Calculated properties

SCAN gives Ba8Se5S2 [I4/mmm, tetragonal] an average volume per atom of 37.9 Å³/atom.
HSE06 hybrid DFT predicts that AlNaGe3O8 [R-3m, rhombohedral] has an average volume per atom of 10.5 Å³/atom.
r2SCAN+U predicts that CoTa2O6 [P42/mnm] has a D_calc of 8.31 g/cm^3 and an energy relative to competing phases of -42 meV/atom.
r2SCAN+rVV10 gives TiLaAs2 [P2/m, monoclinic] a D_calc of 6.11 g/cm^3, an energy relative to competing phases of 120 meV/atom, an atomization energy per atom of 5.16 eV per atom and a N(EF) of 0.42 per eV per atom.
r2SCAN meta-GGA gives TiAlN2 [R-3m, rhombohedral] a formation energy from the elements of -1.57 eV per atom.
r2SCAN+U+rVV10 predicts that manganese ferrite [R-3m, rhombohedral] has an average volume per atom of 11.4 Å³/atom. In the lab, MnFe2O4 (Fd-3m) shows a volume of 10.96 Å³/atom (diffraction).
r2SCAN meta-GGA predicts that the (1-11) surface plane of Ti3AlYCa3O12 [P1, triclinic] has a surface energy γ of 1.43 J/m2.
r2SCAN+rVV10 predicts that SbB2CO6 [P-1] has an average volume per atom of 13.2 Å³/atom.
r2SCAN meta-GGA predicts that the (213) surface plane of Ir2CoFe [I-4m2, tetragonal] has a surface energy γ of 2.36 J/m2.
r2SCAN+rVV10 gives Cu3Mg3MnO8 [C2/m] a D_calc of 4.97 g/cm^3, an energy relative to competing phases of 68 meV/atom and an atomization energy per atom of 4.85 eV per atom.
r2SCAN meta-GGA predicts that MnGeO4 [P2/c, monoclinic] has a largest site-resolved magnetic moment of 2.45 μ_B, a Js of 0.00 T and an energy by which FM order is favored over the best competing order of -6 meV per magnetic atom.
r2SCAN meta-GGA predicts that ScNi3H [P63/mmc] has an average volume per atom of 10.5 Å³/atom.
r2SCAN meta-GGA gives Ir3NiFe6 [R3m, rhombohedral] a net magnetic moment μ of 2.22 μ_B/atom.
G0W0@HSE06 with spin-orbit coupling predicts that ZnMgSb2 [P42/mmc, tetragonal] (start: HSE06) has an energy margin of the topological classification (G0W0) of 0.49 eV, a signed inversion gap at the G0W0 level (negative when bands are inverted) of -1.00 eV and a lasting inversion energy E_inv at the G_0W_0 level of -0.49 eV.
r2SCAN+rVV10 gives HgCuPCl [C2/m, monoclinic] a computed Eg (direct) of 0.75 eV.
r2SCAN meta-GGA predicts that Cd2SnSiP4 [I-4] has an elastic shear modulus of 36 GPa and an E of 93 GPa.
r2SCAN+rVV10 gives Ga2Ni3Sb4 [P21/c, monoclinic] a net magnetic moment μ of 0.00 μ_B/atom.
r2SCAN meta-GGA gives cubic zinc sulfide a D_calc of 4.14 g/cm^3, an energy relative to competing phases of -599 meV/atom and an atomization energy per atom of 3.19 eV per atom. In experiments on ZnS (F-43m), the density is 4.1 g/cm³ (zinc blende, average for mineral) and the cohesive energy is 609 kJ/mol (zinc blende).
HSE06 hybrid DFT gives NiCu3O5 [C2/c, monoclinic] a computed electronic band gap of 0.92 eV.
r2SCAN meta-GGA predicts that bismuth oxyfluoride [R3, rhombohedral] has a formation energy from the elements of -1.74 eV per atom.
PBEsol+DMFT at 600 K with J = 0.3 eV, paramagnetic gives V2CoO4 [I41/amd, tetragonal] (j: 0.3, double counting: following, bands: pbesol, kelvin: 600) a computed paramagnetic-phase band gap from dynamical mean-field theory of 0.0 eV, a largest dynamically screened local magnetic moment along a single axis in the paramagnetic phase (DMFT) of 2.83 μ_B and a largest equal-time local moment ⟨m_z²⟩^(1/2) from dynamical mean-field theory (DMFT) of 2.86 μ_B.
r2SCAN meta-GGA predicts that VHf4C3P2 [P-3m1, trigonal] has a net magnetic moment μ of 0.00 μ_B/atom.
r2SCAN+rVV10 predicts that Pb2S [P-3] has a D_calc of 8.75 g/cm^3, an energy relative to competing phases of 68 meV/atom, an atomization energy per atom of 3.47 eV per atom and a N(EF) of 0.27 per eV per atom.
r2SCAN meta-GGA gives InPd11Ni4 [I4/mmm, tetragonal] an elastic shear modulus of 61 GPa and an E of 164 GPa.